DFT results

[r2SCAN] rhombohedral AlB4N3P2 in R3m, -2% biaxial strain in the (0001) plane (remark: without LO-TO splitting): maximum zone-center phonon frequency (no LO-TO splitting) = 1117 cm-1
[r2SCAN] tetragonal AuIrHf4 in P4/mmm, +2% uniaxial strain along [001] (remark: without LO-TO splitting): maximum zone-center phonon frequency (no LO-TO splitting) = 177 cm-1
[SevenNet-l3i5 (machine-learned potential)] ScAgCd2 in Fm-3m: lowest Γ-point phonon frequency excluding acoustic modes (imaginary reported as negative) = 88.34 cm-1
[DD-RSH-CAM] InGaAlP3 in P3m1, +1.5% biaxial strain in the (0001) plane: calculated smallest valence-to-conduction band gap at the same k-point = 1.831 eV
[PET-MAD-S 1.6 (machine-learned potential)] tetragonal Zn2Mg2Ba in I4/mmm: lowest Γ-point phonon frequency excluding acoustic modes (imaginary reported as negative) = 90.96 cm-1
[PBEsol] Sr4Au4As3P in Imm2, -1.5% biaxial strain in the (001) plane, other dimensions held: strain-induced change in total energy = 3.291 meV atom⁻¹, avg. in-plane stress (+ = tension) = -1.468 GPa
[CAM-B3LYP] trigonal Cu2BiYO4 in P-3m1, 1 + 1 superlattice: calculated bandgap energy = 5.12 eV
[LDA] orthorhombic MgSiAsP in I212121 (remark: doubtful: it includes the strain energy of another functional's geometry): enthalpy of mixing ΔH_mix from the I-42d end members MgSiP2 and MgSiAs2 = 4.420 meV atom⁻¹
[LDA] ScGaAlN3 in I4mm, at 10 GPa: V/N = 9.2 Å^3/atom
[PBEsol] CdIn2SnO6 in R3, +1.5% uniaxial strain along [1-100] (remark: doubtful): mean high-frequency relative permittivity = 5.183, orientationally averaged refractive index in the long-wavelength limit = 2.277
[HSE06] tetragonal CoTa2 in I4/mcm: V/N = 15.2 Å^3/atom [measured: volume = 15.49 Å³/atom (diffraction)]
[PBEsol] TaMoZn4 in F-43m: lowest Γ-point phonon frequency excluding acoustic modes (imaginary reported as negative) = 104.5 cm-1, electron-phonon interaction constant lambda = 0.318, conduction-electron mean free path at room temperature = 5.332 nm